As measured, NbO3Sr (Pnma) has a volume of 13.07 Å³/atom (diffraction). We ran DFT (PBEsol) on NbO3Sr (space group No. 127) and found that its volume per atom is 12.9 Å^3/atom.
When CdPbS2 (space group No. 160) is calculated with SCAN, the theoretical energy gap is 1.20 eV.
We ran PW91 on tantalum(V) oxide (space group No. 59) ((100) biaxial strain, ε = -1.5%) and found that its hole effective mass mh* harmonically averaged over directions is 1.971 m_e.
When As3GaIn2 (space group No. 156) (at the lattice parameters of In2GaSb3) is calculated with DFT (PBE), the incompressibility is 14 GPa.